According to PBEsol, La2MgGe3Si3 [Amm2] has an electronic DOS in a window of about ±0.2 eV centered on the Fermi energy of 0.326 states/eV per atom. At the r²SCAN level, rock-salt zirconium(III) nitride [Fm-3m] (-1.2% biaxial strain in the (001) plane) shows an electronic DOS in a window of about ±0.2 eV centered on the Fermi energy of 0.319 states/eV per atom, an average band velocity magnitude at EF of 10.47 10⁵ m/s, a strain energy Es of 7.231 meV atom⁻¹ and a mean in-plane stress σ∥ (positive = tensile) of -8.011 GPa. In the lab, PbSnO3 (Fd-3m) shows a band gap of 2.8 eV (powder, UV-vis diffuse reflectance). At the GLLB-SC level, cubic perovskite lead metastannate [Pm-3m] shows a calculated electronic band gap of 3.59 eV. At the r²SCAN level, Na2CoS2O6 [C2/m] shows a magnetic moment per atom of 0.00 μB/atom. According to LDA, ScNbCo2Bi2 [R3m] has an enthalpy of formation of -0.40 eV per atom. Experiment gives SrFeO2 (P4/mmm) an ordered moment of 3.6 μB (for Fe, 10 K, neutron powder diffraction). According to r²SCAN, SrFeO2 [P4/mmm] has an electronic DOS in a window of about ±0.2 eV centered on the Fermi energy of 0.303 states/eV per atom, an average band velocity magnitude at EF of 3.718 10⁵ m/s, a degree of spin polarisation around EF of -62.97 % and a maximum spin magnetic moment on a single atom of 3.228 Bohr magnetons. According to PBE+D3(BJ), Pd3Ga2AlI2 [I-4m2] has a volumetric mass density of 7.547 g/cm^3, an average nearest-neighbor distance of 2.720 Å, a unit cell dimension a of 3.744 Å, a c-axis length of 23.21 Å and a mean distance d_avg of the 10 nearest atoms from the Ga site of 2.761 Å. At the PBEsol level, HfTi2Nb2N5 [R-3m] (+2.4% uniaxial strain along [11-20], other dimensions held) shows an electronic DOS in a window of about ±0.2 eV centered on the Fermi energy of 0.374 states/eV per atom, a strain energy Es of 9.069 meV atom⁻¹ and a uniaxial tensile stress (negative in compression) of 11.58 GPa.